1T-ZrS₂ by rev-vdW-DF2 (remark: doubtful: two programs disagree under rev-vdW-DF2) => V/N 22 A^3/atom
V4CrNi (P4/mmm) by optB86b-vdW => V/N 12 A^3/atom
Ba₂LaTaO₆ (C2/m), at 5 GPa by r²SCAN+D3(BJ)+SOC => V/N 15 A^3/atom
Ti₂W (I4/mmm), +1.5% biaxial strain in the (001) plane by r2SCAN meta-GGA => V/N 17 A^3/atom
BiAlF₆ (R-3) by GGA-PBEsol => V/N 15 A^3/atom
Ba₂CN₂Cl₂ (C2/m) by N12 => V/N 24 A^3/atom
Cd₂Mn₂SeTe₃ (P3m1) by GGA-PBEsol (remark: not the ground state) => V/N 31 A^3/atom
Ti₄WPd₃ (P4/mmm) by HISS => V/N 16 A^3/atom
In₂GaSbAs₂ (I-4m2) by GGA-PBEsol => V/N 28 A^3/atom
BeHgMnTe3 (Imm2) by GGA-PBEsol (remark: not the ground state) => V/N 29 A^3/atom
Rh₂ZnAl (P4/mmm) by AM05 => V/N 13 A^3/atom
CaPd₂Ag₄ (I4/mmm) by SOGGA => V/N 18 A^3/atom
RhPtAl₂ (Cmmm) by mBEEF => V/N 14 A^3/atom
fluorite-type SrCl₂ (Fm-3m) by DFT-LDA => V/N 26 A^3/atom; vs measured: volume = 28.23 Å³/atom (diffraction)
Ca₂LaNi (P4mm) by GGA-PBEsol => V/N 29 A^3/atom
MnCoNiMg (F-43m) by HSE06 hybrid DFT (remark: doubtful) => V/N 14 A^3/atom
AgAlSe2 (P-4m2) by r2SCAN meta-GGA => V/N 25 A^3/atom; vs measured: AgAlSe2 (I-42d): volume = 23.83 Å³/atom (diffraction)
Au₃Cd₂ (I4/mmm) by GGA-PBEsol (remark: doubtful: it relaxed to a cell whose proportions differ from the given one's by over 8%) => V/N 18 A^3/atom
Y₃AgAl₃Si₂ (P-62m) by PET-OMat-S (machine-learned potential) => V/N 20 A^3/atom
AlGa₃Se₂S₂ (Pm) by rVV10 => V/N 24 A^3/atom
Ba₄SbAs (Cmcm) by r2SCAN meta-GGA => V/N 41 A^3/atom
CoNiP (P4/nmm) by HSE06 hybrid DFT => V/N 11 A^3/atom
Ag2HgGeS2Te2 (C2) by PBEsol+D3(BJ) => V/N 25 A^3/atom
Te2As2S (R-3m), at 2 GPa by r²SCAN+D3(BJ) => V/N 24 A^3/atom